How well do first-principles methods describe Li6Y(BO3)3 (P21/c)?

Volume. Calculations give 9.84 Å³/atom with r2SCAN. Measurements give 9.85 Å³/atom (diffraction).